Calculated properties

LDA predicts that a neutral vacant Sb site (site 2 of 3) in a sheet of BiSb3Te6 (20-atom supercell, referenced to the pure elements) has a formation enthalpy of 2.29 eV. r2SCAN gives a Cl dopant on an O site in CsBe2BO3F2 (space group R32, #155) (1 out of 12) a cell length a of 4.554 angstrom, a unit-cell edge length c of 21.18 angstrom, an avg. dopant–NN distance of 1.793 angstrom and a per-atom volume change ΔV/V_0 of 3.229 %. PBE gives Ti2CN(10-10) surface (space group P-3m1, #164) (5.2 Å slab) a work function φ of 2.96 eV. HSE03 gives the (11-20) surface of ScCuTe2 (space group P3m1) (8.5 Å film) a valence band maximum below the vacuum level of 5.30 eV. PBEsol+D3(BJ) predicts that Ge substituting for As (next to 4 Al) in InGa2Al2As5 (space group R3m) (20% Ge) (remark: doubtful) has a total magnetic moment per cell of 0.183 Bohr magnetons and a highest spin magnetic moment among all atomic sites of 0.099 Bohr magnetons. PBEsol gives PtGeSe (space group Pca21, #29) a cell length a of 6.012 angstrom, a unit-cell edge length b of 6.054 angstrom, a unit-cell edge length c of 5.987 angstrom, a ρ_calc of 10.57 g/cm3, an average nearest-neighbour interatomic distance of 2.467 angstrom and a shortest interatomic contact of 2.463 angstrom. Measurements on PtGeSe (Pca21) find a = 6.015, b = 6.072, c = 5.992 Å (diffraction, on the paper's own axes) and a density of 10.52 g/cm³ (orthorhombic, X-ray density). RPBE predicts that a (101)-oriented surface of tetrataenite (NiFe) (8.1 Å slab) (remark: doubtful: it includes the strain energy of another functional's geometry) has a surface energy of 2.14 J/m^2. PBEsol gives zincblende Si0.5Sn0.5(110) surface (H-terminated 6.4 Å slab) an electron affinity (EA) of 3.27 eV. PBE+D3(BJ) gives ordered In0.75Ga0.25Sb (space group P-43m, #215) (remark: doubtful: it includes the strain energy of another functional's geometry) a ΔH_mix relative to InSb (F-43m) and GaSb (F-43m) of 10.14 meV per atom. LDA predicts that a sheet of HfSnS4 (space group C2/m, #12) (3-layer stack) has an electron affinity (EA) of 6.57 eV. PBE gives a S dopant on a N site in Ga2NAs (space group R3m, #160) (1 out of 7) a density of states within about 0.4 eV of the Fermi energy of 0.126 states/eV per atom. PBEsol predicts that Nb2O5(010) surface (space group Pmmn, #59) (6.4 Å slab) has a valence band maximum below the vacuum level of 5.82 eV. Measurements on Nb2O5 (phase not stated) find an ionisation energy of 7.79 eV. MACE-MPA-0 (machine-learned potential) predicts that Zr2TiN3 (space group Immm, #71) has a G_VRH of 126.3 GPa and a Young's modulus (Voigt–Reuss–Hill average) of 323.5 GPa. HSE06 gives Sc2GaN3 (space group P-3m1, #164) a calculated largest spacing between adjacent energy levels near the Fermi level of 1.865 eV and a calculated electronic gap between occupied and empty levels of 1.865 eV. SevenNet-0 (machine-learned potential) predicts that a neutral S-on-Pb antisite in CdPbSSe (space group R3m, #160) (28-atom supercell, referenced to the pure elements) has a formation enthalpy of 1.72 eV. PBEsol predicts that the (100) surface of ScAg2 (space group I4/mmm) (7.1 Å film) has a density of states within about 0.2 eV of the Fermi energy of 0.796 states/eV per atom. PBE predicts that the (100) surface of CaSn (space group Cmcm) (4.8 Å film) has a surface energy of 0.82 J/m^2. r2SCAN predicts that FeB-type LaSi(010) surface (7.9 Å slab) (remark: doubtful: it includes the strain energy of another functional's geometry) has a surface energy of 0.83 J/m^2. PBE predicts that the (010) surface of SnGe4Si (space group Imm2) (6.2 Å film, hydrogen-capped) has an electron affinity (EA) of 3.48 eV. PBEsol gives Ga2AlSbAs2(11-20) surface (space group P3m1, #156) (4.1 Å slab) a valence band maximum below the vacuum level of 5.22 eV. PBEsol gives a Pb dopant on an In site (site 3 of 4) in ordered InP0.75As0.25 (space group R3m, #160) (1 out of 16) a cell length a of 4.216 angstrom, a unit-cell edge length c of 41.27 angstrom, an average distance from the impurity site to the 4 nearest atoms of 2.685 angstrom and a per-atom volume change ΔV/V_0 of 1.501 %. PBEsol gives Cr2C(10-10) surface (space group P-3m1, #164) (9.7 Å slab) (remark: doubtful) a surface energy of 3.38 J/m^2. PBE predicts that Fe2Co2Ni(001) surface (space group C2/m, #12) (16.4 Å slab) has a density of states within about 0.2 eV of the Fermi energy of 1.049 states/eV per atom, a spin polarization near the Fermi level of -68.75 % and a highest spin magnetic moment among all atomic sites of 2.890 Bohr magnetons. HSE06 gives the (10-10) surface of wurtzite HgS (space group P63mc) (14.7 Å film) an electron affinity (EA) of 5.10 eV. r²SCAN+D3(BJ) gives a sheet of ordered Hf0.8Zr0.2Se2 (space group C2/m, #12) (1 layer thick) a formation enthalpy of -1.48 eV atom⁻¹. PET-MAD-S 1.6 (machine-learned potential) predicts that a N dopant on a S site (next to 3 Nb) in NbSnS2Se2 (space group P3m1, #156) (1 out of 8) (remark: doubtful: it includes the strain energy of another functional's geometry) has a substitution energy of 0.56 eV. PET-OMat-S (machine-learned potential) predicts that Nb3CN2 (space group Immm, #71) has a G_VRH of 144.0 GPa and a Young's modulus (Voigt–Reuss–Hill average) of 368.3 GPa. PBE gives Na2NbSbO6 (space group R3) a G_VRH of 35.28 GPa, a Young's modulus (Voigt–Reuss–Hill average) of 91.36 GPa, a highest phonon frequency at q = 0 for the cell used in the calculation of 691.9 cm^-1, a ΔH_mix relative to NaNbO3 (R-3) and NaSbO3 (R-3) of 42.15 meV per atom, a VRH Poisson's ratio of 0.295 and a longitudinal acoustic velocity (polycrystalline average) of 5.260 km/s. PBEsol gives a neutral Cu vacancy in Mg3Cu2As2Te (space group P4/mmm) (32-atom cell) a density of states within about 0.4 eV of the Fermi energy of 0.319 states/eV per atom. PBE gives ordered Sc0.5In0.5N (space group P-3m1, #164) a cell length a of 3.268 angstrom and a unit-cell edge length c of 15.93 angstrom. r2SCAN predicts that an Au dopant on a Ni site in PdNi2 (space group I4/mmm, #139) (1 out of 18) has a density of states within about 0.4 eV of the Fermi energy of 1.111 states/eV per atom, a spin polarization near the Fermi level of -70.45 %, a total magnetic moment per cell of 15.56 Bohr magnetons and a highest spin magnetic moment among all atomic sites of 0.871 Bohr magnetons. LDA gives YSc2N3(10-10) surface (space group P-3m1, #164) (5.6 Å slab) (remark: doubtful: it includes the strain energy of another functional's geometry) a surface energy of 3.30 J/m^2.